Calculated properties

PET-OMAD-S (machine-learned potential) run on beta-tin nitride finished: elastic constant C11 = 151.1 GPa, elastic constant C12 = 108.9 GPa, elastic constant C13 = 68.72 GPa, elastic constant C33 = 238.0 GPa, elastic constant C44 = -15.67 GPa
HSE06 run on hexagonal-diamond Ge (space group P63/mmc), -3% biaxial strain in the (0001) plane, other dimensions held finished: computed smallest direct gap = 0.409 eV
PBE+D3(BJ) run on Ga4Al4N7As (space group Pm, monoclinic), under uniaxial strain of -1.6% in the [100] direction finished: density of states within about 0.4 eV of the Fermi level = 0.051 states/eV per atom
PBEsol run on AuTlTe2 (space group I-4m2), -2.25% biaxial strain in the (001) plane finished: lowest optical phonon at the zone centre (negative if imaginary) = 40.48 cm⁻¹
PBE0 run on Sn4SSe3 (space group Pm, monoclinic) finished: computed band gap = 1.76 eV [expt.: Sn4SSe3 (alloy, Pnma): band gap 0.94 eV (300 K)]
revTPSS run on dinickel germanide (space group P6_3/mmc, hexagonal), P = 20 GPa finished: density of states within about 0.2 eV of the Fermi level = 0.545 states/eV per atom
PBEsol run on Zn4Ga2O7 (space group P6_3/mmc, hexagonal) (remark: without LO-TO splitting) finished: highest zone-center phonon frequency = 649 cm⁻¹
LDA run on HfZrVSe6, atomically thin sheet finished: density of states within about 0.2 eV of the Fermi level = 0.543 states/eV per atom, spin polarisation near the Fermi level = 85.52 %, largest spin moment on one atom = 1.108 μB
MACE-MPA-0 (machine-learned potential) run on BaSrRu2O6 (space group Amm2, orthorhombic) finished: formation energy = -1.82 eV per atom
Stillinger-Weber (force field) run on CdHgSTe (space group R3m, rhombohedral) finished: bulk modulus = 51 GPa
LDA run on Cd3Zn3TeS2Se3 (space group P31m, trigonal) finished: volume = 24.5 Å³ per atom
PET-OMat-S (machine-learned potential) run on WMoN2 (space group P6_3/mmc, hexagonal) finished: volume = 10.2 Å³ per atom